Computed values

tetragonal strontium calcium fluoride (SrCa2F6) (I4/mmm, no. 139) was studied in PET-OMAD-S (machine-learned potential), where its volume equals 14.1 Å³/atom. Within r2SCAN meta-GGA, Li2Ni3NbO8 (P63mc) is found to have a magnetic moment of 0.21 μB/atom. Within EAM (force field), NiAg2 (I4/mmm) is found to have an elastic constant C44 of 57.51 GPa, a Poisson's ratio (Hill average) of 0.348, a longitudinal speed of sound in a polycrystal of 4.112 km/s, a transverse speed of sound in a polycrystal of 1.986 km/s and an elastic Debye temperature of 266.8 K. orthorhombic ordered W0.5Mo0.5C (Pmm2, no. 25) (-0.8% axial strain in the [010] direction) was studied in GGA-PBEsol, where its density of states within about 0.2 eV of the Fermi level equals 0.184 states/eV per atom, its mean Fermi velocity equals 5.174 10⁵ m/s, its energy relative to the unstrained cell equals 1.358 meV/atom and its uniaxial stress, positive in tension equals -4.971 GPa. monoclinic Co2AgPd intermetallic (P2/m, no. 10) (collinear AFM, moments changing sign from one (100) plane to the next) was studied in GGA-PBEsol, where its volume equals 13.2 Å³/atom. Ir2NiCuAl4 (Cmmm) was studied in GGA-PBEsol, where its density of states within about 0.2 eV of the Fermi level equals 0.300 states/eV per atom. orthorhombic copper indium tin antimonide (Cu3In5Sn3Sb) (Amm2, no. 38) (+0.8% axial strain in the [010] direction) was studied in GGA-PBEsol, where its volume equals 23.3 Å³/atom. triclinic ordered Si2.75Ge0.25N4 (P1, no. 1) (+2% axial strain in the [001] direction) was studied in GGA-PBEsol, where its energy relative to the unstrained cell equals 4.201 meV/atom and its uniaxial stress, positive in tension equals 6.435 GPa. Within PET-MAD-S 1.6 (machine-learned potential), orthorhombic NbPSe (Immm, no. 71) is found to have a volume of 17.4 Å³/atom. In experiments on it, the volume is 17.15 Å³/atom (diffraction). monoclinic Cd6Se5Te (Cm, no. 8) (-1.6% equibiaxial strain in (100)) was studied in DFT-LDA (remark: doubtful: the gap is so narrow that the bands may be inverted), where its hole mass (harmonic mean over directions) equals 0.113 m_e. Within PET-OMat-S (machine-learned potential), hexagonal cobalt selenide (CoSe) (P6_3/mmc, no. 194) is found to have a lowest optical phonon at the zone centre (negative if imaginary) of 84.77 cm⁻¹. Within MACE-MPA-0 (machine-learned potential), trigonal hafnium zirconium vanadium nitride (HfZrVN3) (P-3m1, no. 164) is found to have an elastic constant C44 of 126.5 GPa, a Poisson's ratio (Hill average) of 0.304, a longitudinal speed of sound in a polycrystal of 6.622 km/s, a transverse speed of sound in a polycrystal of 3.513 km/s and an elastic Debye temperature of 527.4 K. rhombohedral InGaPBi (R3m, no. 160) was studied in GGA-PBE, where its lowest optical phonon at the zone centre (negative if imaginary) equals 40.46 cm⁻¹. CdZnHg2Te4 (P-42m) (+3% uniaxial strain along [001], other dimensions held) was studied in Stillinger-Weber (force field), where its energy relative to the unstrained cell equals 5.647 meV/atom and its uniaxial stress, positive in tension equals 1.842 GPa. Within MACE-MPA-0 (machine-learned potential), cubic magnesium palladium arsenide (Mg3Pd3As4) (P-43m, no. 215) (+0.8% axial strain in the [111] direction) is found to have a volume of 21.5 Å³/atom. Within GGA-PBEsol, cubic vanadium ruthenium silicide (VRuSi) (F-43m, no. 216) is found to have a density of states within about 0.2 eV of the Fermi level of 1.482 states/eV per atom, a mean Fermi velocity of 2.315 10⁵ m/s, a shear modulus (Hill average) of 39.28 GPa, a Young's modulus (Hill average) of 110.6 GPa, an elastic constant C11 of 238.6 GPa and an elastic constant C12 of 179.3 GPa. trigonal WSiC2 (P3m1, no. 156) (at a pressure of 4 GPa) was studied in GGA-PBEsol, where its lattice constant a equals 3.079 Å, its lattice constant c equals 21.95 Å, its density equals 8.698 g/cm³, its mean distance to the nearest neighbour equals 1.930 Å, its shortest distance from Si to its first shell of neighbours equals 1.876 Å and its longest distance from Si to its first shell of neighbours equals 1.899 Å. trigonal CoPt2Ni intermetallic (P3m1, no. 156) (+3% equibiaxial strain in (0001)) was studied in WC, where its magnetic moment equals 0.83 μB/atom. rhombohedral Ga6BAs3Sb4 (R3m, no. 160) was studied in PBE+D3(BJ), where its volume equals 24.9 Å³/atom. Within PET-OMat-S (machine-learned potential), rhombohedral bismuth thallium selenide (BiTlSe2) (R-3m, no. 166) (remark: without LO-TO splitting) is found to have a highest zone-center phonon of 139 cm-1. ZnTlScO4 (R3m) was studied in GGA-PBE (remark: without LO-TO splitting), where its highest zone-center phonon equals 549 cm-1. Fe2CoPt3Ni2 (Pmm2) was studied in MACE-MPA-0 (machine-learned potential), where its shear modulus (Hill average) equals 90.75 GPa and its Young's modulus (Hill average) equals 238.8 GPa. Within GGA-PBE, trigonal ordered ZnSe0.5Te0.5 (P3m1, no. 156) is found to have a hole mass (harmonic mean over directions) of 0.194 m_e, a shear modulus (Hill average) of 23.44 GPa, a Young's modulus (Hill average) of 60.53 GPa, an elastic constant C11 of 81.35 GPa and an elastic constant C12 of 35.21 GPa. Within GGA-PBE, rhombohedral rubidium lutetium selenide (RbLuSe2) (R-3m, no. 166) (strained +6.75% in shear between [11-20] and [1-100]) is found to have a calculated band gap of 1.84 eV.